First-principles data

Calculations on rock-salt VN in Fm-3m, No. 225 with MS2 yield an average volume per atom of 8.7 A^3/atom. Measurements on it find a volume of 8.77 Å³/atom (diffraction).